| Formula | Symmetry | System | Theory | Remark | Result | measured |
|---|---|---|---|---|---|---|
| tetragonal LaSbO4 | I41/a, No. 88 | - | r²SCAN+D3(BJ) | without LO-TO splitting | highest zone-center phonon frequency 743 cm⁻¹ | - |
| MnFe2In | Fm-3m | - | DFT (r2SCAN) | - | formation energy 0.3 eV per atom | - |
| rhombohedral Y3Se2SF3 | R32, No. 155 | - | r²SCAN+D3(BJ) | - | static dielectric constant 17 | - |
| orthorhombic Ru4Sr2Ge2AsP | Amm2, No. 38 | - | MACE-MPA-0 (machine-learned potential) | without LO-TO splitting | highest zone-center phonon frequency 330 cm⁻¹ | - |
| reidite-type HfSiO4 | - | biaxially strained by -2.4% in the (110) plane | DFT-PBEsol | without LO-TO splitting | highest zone-center phonon frequency 917 cm⁻¹ | unstrained HfSiO4 (I41/amd): highest zone-centre phonon = 1018 cm⁻¹ (Raman spectroscopy) |
| rhombohedral Ga2Zn3Se6 | R3, No. 146 | +1% axial strain in the [0001] direction | DD-r²SCANH | - | calculated smallest direct gap 2.610 eV | - |
| tetragonal In2SbTe | P4/mmm, No. 123 | - | DFT (r2SCAN) | - | formation energy -0.3 eV per atom | - |
| La6MoO12 | R-3 | - | MACE-MPA-0 (machine-learned potential) | - | lowest optical phonon at the zone centre (negative if imaginary) 80.31 cm⁻¹ | - |
| Pb2ZrTiO6 | Cm | -1.5% biaxial strain in the (010) plane | DFT (LDA) | - | energy relative to the unstrained cell 4.635 meV/atom; mean in-plane stress, positive in tension -3.844 GPa | - |
| rhombohedral ZnGeAs2 | R3m, No. 160 | - | PBEsol+D3(BJ) | - | calculated band gap 0.0 eV | ZnGeAs2 (chalcopyrite, I-42d): band gap = 1.15 eV (300 K) |
| tetragonal GaBa5 | P4/mmm, No. 123 | - | MACE-MPA-0 (machine-learned potential) | - | lowest optical phonon at the zone centre (negative if imaginary) 25.02 cm⁻¹ | - |
| trigonal Mn2HfS6 | P-3m1, No. 164 | - | hybrid DFT (HSE06) | - | calculated band gap 0.2 eV | - |